First-principles data

ordered Ta0.5Nb0.5C (R-3m); LDA; cell parameter a: 3.130 Å; c-axis lattice parameter: 15.35 Å
WMoS2Se2 (P3m1); PBE+D3(BJ); cell parameter a: 3.212 Å; c-axis lattice parameter: 24.89 Å
PtCuSn2, (10-10) film, about 11 Å thick; LDA; cell parameter a: 4.084 Å; lattice parameter b: 5.198 Å; ⟨dNN⟩: 2.615 Å; vertical distance between the top and bottom atoms: 9.154 Å
InGaAlN3 (P21); PBEsol; cell parameter a: 5.662 Å; lattice parameter b: 5.274 Å; c-axis lattice parameter: 5.667 Å; mass per unit volume: 5.739 g/cm³; ⟨dNN⟩: 1.944 Å; β (conventional cell): 119.9 deg
NiAs2O6 (P-31m); PBE; cell parameter a: 4.851 Å; c-axis lattice parameter: 4.482 Å; vs expt.: a = 4.758, c = 4.435 Å (neutron powder diffraction)
W2Mo2S5Se3 (P3m1), point defect Sb_W (site 1 of 2), 1 in 6; PBE+D3(BJ); cell parameter a: 3.251 Å; c-axis lattice parameter: 24.49 Å; average distance from the dopant site to its 6 nearest neighbors: 2.601 Å; relative variation of the volume per atom: 2.479 %
baddeleyite-type HfO2, point defect Sc_Hf, 1 in 8; r²SCAN; cell parameter a: 5.138 Å; lattice parameter b: 5.144 Å; c-axis lattice parameter: 5.263 Å; average distance from the dopant site to its 7 nearest neighbors: 2.177 Å; relative variation of the volume per atom: 0.344 %
ZrAl3 (C2/m), Zn substituting for Al (site 3 of 3), 1 in 24; r²SCAN; cell parameter a: 5.653 Å; lattice parameter b: 5.655 Å; c-axis lattice parameter: 9.053 Å; average distance from the dopant site to its 12 nearest neighbors: 2.895 Å; relative variation of the volume per atom: -0.067 %
YScGaN3 (P3m1), point defect Cd_Sc, 1 in 4; PBEsol; cell parameter a: 3.245 Å; c-axis lattice parameter: 7.721 Å; average distance from the dopant site to its 6 nearest neighbors: 2.354 Å; relative variation of the volume per atom: 1.324 %
GaAs (I-4m2), point defect Si_Ga, under -2% of biaxial strain in the (001) plane, 12.5% Si; PBE; cell parameter a: 3.997 Å; c-axis lattice parameter: 5.908 Å; average distance from the dopant site to its 4 nearest neighbors: 2.454 Å; relative variation of the volume per atom: 0.684 %
SnSi4C5 (Cm), B substituting for C (site 5 of 5), 1 in 15; LDA; cell parameter a: 10.52 Å; lattice parameter b: 3.155 Å; c-axis lattice parameter: 7.761 Å; average distance from the dopant site to its 3 nearest neighbors: 1.933 Å; relative variation of the volume per atom: 1.292 %
ordered AlP0.75As0.25 (Amm2); PBE; cell parameter a: 3.933 Å; lattice parameter b: 7.866 Å; c-axis lattice parameter: 11.11 Å
GeBi2Te4 (R3m), Sn substituting for Bi (site 1 of 2), under -1.5% of biaxial strain in the (0001) plane (on the ordered crystal's own axes), 1 in 8; rVV10; cell parameter a: 4.357 Å; c-axis lattice parameter: 42.86 Å; average distance from the dopant site to its 6 nearest neighbors: 3.196 Å; relative variation of the volume per atom: -0.288 %
PtInGa (F-43m); PBEsol; cell parameter a: 6.164 Å
Nowotny–Juza LiZnP, point defect Ga_Zn, 6.25% Ga; PBEsol; cell parameter a: 5.676 Å; average distance from the dopant site to its 4 nearest neighbors: 2.494 Å; relative variation of the volume per atom: 0.834 %
ordered Si0.5Sn0.5 (Imm2); r²SCAN; cell parameter a: 4.248 Å; lattice parameter b: 7.354 Å; c-axis lattice parameter: 7.321 Å; mass per unit volume: 4.263 g/cm³; ⟨dNN⟩: 2.482 Å; closest contact distance among atoms other than hydrogen: 2.371 Å
C11b WSi2, point defect Ta_W, under -3.6% of biaxial strain in the (001) plane, 1 in 9; PBEsol; cell parameter a: 3.089 Å; c-axis lattice parameter: 7.997 Å; average distance from the dopant site to its 10 nearest neighbors: 2.587 Å; relative variation of the volume per atom: 0.508 %
Pd3PtGe2Si2 (Pm); PBEsol; cell parameter a: 5.631 Å; lattice parameter b: 3.555 Å; c-axis lattice parameter: 6.107 Å; mass per unit volume: 9.721 g/cm³; ⟨dNN⟩: 2.452 Å; average distance from Pt to its 6 nearest neighbors: 2.527 Å
ordered Ba0.5Sr0.5F2 (R-3m), point defect K_Ba, 1 in 4; PBE; cell parameter a: 4.288 Å; c-axis lattice parameter: 21.15 Å; average distance from the dopant site to its 8 nearest neighbors: 2.778 Å; relative variation of the volume per atom: 0.211 %
Fe3NiB2 (Cmcm), point defect Zn_Ni, 1 in 4; PBEsol; cell parameter a: 7.067 Å; lattice parameter b: 7.119 Å; c-axis lattice parameter: 4.166 Å; average distance from the dopant site to its 15 nearest neighbors: 2.491 Å; relative variation of the volume per atom: 1.232 %
ordered Ge0.25Si0.75 (Pm); r²SCAN; cell parameter a: 6.721 Å; lattice parameter b: 3.883 Å; c-axis lattice parameter: 9.505 Å
Cu, point defect Li_Cu, 1 in 27; PBE; cell parameter a: 3.634 Å; average distance from the dopant site to its 12 nearest neighbors: 2.571 Å; relative variation of the volume per atom: 0.053 %
Mo3S5Se (Cm), Cl substituting for S (site 3 of 5), 20% Cl; PBE+D3(BJ); cell parameter a: 12.44 Å; lattice parameter b: 3.187 Å; c-axis lattice parameter: 9.492 Å; average distance from the dopant site to its 3 nearest neighbors: 2.538 Å; relative variation of the volume per atom: 1.452 %
ordered Hf0.5Zr0.5O2 (I41/a); r²SCAN; cell parameter a: 5.066 Å; c-axis lattice parameter: 10.40 Å; mass per unit volume: 8.303 g/cm³; ⟨dNN⟩: 2.052 Å; shortest nearest-neighbor distance: 2.046 Å
HfSnO4 (C2/m); PBE; cell parameter a: 11.30 Å; lattice parameter b: 4.030 Å; c-axis lattice parameter: 8.026 Å; mass per unit volume: 7.037 g/cm³; ⟨dNN⟩: 2.068 Å; β (conventional cell): 111.1 deg
Rb3As5O9 (P31m); r²SCAN; cell parameter a: 8.432 Å; c-axis lattice parameter: 5.749 Å
La2PbS4 (I-42d), Sb substituting for Pb, 1 in 4; PBE; cell parameter a: 8.848 Å; c-axis lattice parameter: 8.840 Å; average distance from the dopant site to its 8 nearest neighbors: 3.122 Å; relative variation of the volume per atom: 1.046 %
ordered In0.25Ga0.75As (P-4m2); LDA; cell parameter a: 4.048 Å; c-axis lattice parameter: 11.46 Å
MoVS4 (Pmma); PBE+D3(BJ); cell parameter a: 11.73 Å; lattice parameter b: 3.143 Å; c-axis lattice parameter: 5.457 Å; mass per unit volume: 4.540 g/cm³; ⟨dNN⟩: 2.351 Å; average interlayer spacing: 5.867 Å
zinc-blende Sn0.5Ge0.5; PBEsol; cell parameter a: 6.109 Å; mass per unit volume: 5.574 g/cm³; ⟨dNN⟩: 2.645 Å; average distance from Ge to its 4 nearest neighbors: 2.645 Å
ordered Ge1.5Si1.5N4 (P-6), point defect C_N (next to 3 Ge), 1 in 16; PBEsol; cell parameter a: 7.924 Å; c-axis lattice parameter: 2.991 Å; average distance from the dopant site to its 3 nearest neighbors: 1.896 Å; relative variation of the volume per atom: 1.006 %
GaAlPSb (R3m); PBEsol; cell parameter a: 4.086 Å; c-axis lattice parameter: 20.43 Å; mass per unit volume: 4.206 g/cm³; ⟨dNN⟩: 2.496 Å; shortest nearest-neighbor distance: 2.467 Å